DFT results

S (space group P3₂21, #154), ε_biax = +1.5% in the (112̄0) plane | DFT (LDA) (remark: doubtful: it relaxed to a cell whose proportions differ from the given one's by over 8%) | V/N 21.7 Å³/atom; vs expt.: unstrained S (Fddd): volume = 25.76 Å³/atom (298 K, diffraction)
C₂H₄Sb₄ (space group Cc, #9), under an applied pressure of 3 GPa | PET-MAD-S 1.6+D3(BJ) (machine-learned potential) (remark: without LO-TO splitting) | highest phonon wavenumber at q = 0 (without LO–TO splitting) 3043 cm-1
RuCoPbO₆ (space group P3̄1c, #163) | DFT-r2SCAN | theoretical density 7.139 g/cm³ | mean nearest-neighbour distance 1.926 Å | lattice parameter a 5.045 Å | c-axis lattice parameter 9.774 Å
Ba3Hf2S7 (space group I4/mmm) | DFT-PBEsol | formation enthalpy -1.96 eV per atom
Ge₂Sn₂S₃Se (space group R3̄m, #166) | DFT-PBEsol | V/N 21.9 Å³/atom
InB₄P₃Sb₂ (space group R3m, #160), with the lattice vectors of InB₄P₃As₂ | r2SCAN+rVV10 | density of states within about 0.2 eV of the Fermi energy 0.174 states/eV per atom
CH₃Br (space group P2₁/c, #14) | HSEsol (remark: doubtful) | directional harmonic mean hole mass ⟨1/mh*⟩⁻¹ 2.935 m_0
HfPd₆Ge₆ (space group P6/mmm, #191) | PET-OMat-S (machine-learned potential) | formation enthalpy -0.35 eV per atom
La₄Au₃Ge (space group Pmm2, #25) | DFT-r2SCAN | Debye temperature derived from elastic moduli 157.9 K
TiZr₂Se₃Te₂S (space group Cm, #8) | OFR2 | density of states within about 0.2 eV of the Fermi energy 0.224 states/eV per atom
YScTi₂V₂Ir₄ (space group C222, #21) | DFT (LDA) | density of states within about 0.2 eV of the Fermi energy 0.779 states/eV per atom
TiV₄Mo (space group F4̄3m, #216) | TPSS | V/N 14.3 Å³/atom
C₆H₅ClN₂ (space group P1̄, #2), under an applied pressure of 6 GPa | HISS | theoretical Eg (direct) 3.690 eV
Pd₂AuTe₆ (space group P3̄1m, #162), ε_biax = +1.2% in the (0001) plane | PET-OMAD-S (machine-learned potential) | E_strain 2.122 meV/atom | average of the two in-plane principal stresses (tension taken as positive) 1.154 GPa
MnIrPt₆ (space group I4/mmm, #139), ε_biax = +2.4% in the (001) plane | r2SCAN+rVV10 | density of states within about 0.4 eV of the Fermi energy 1.004 states/eV per atom | highest spin magnetic moment among all atomic sites 4.286 Bohr magnetons
Ni₃AuCu₂In₂ (space group Amm2, #38) | DFT-r2SCAN | density of states within about 0.2 eV of the Fermi energy 0.488 states/eV per atom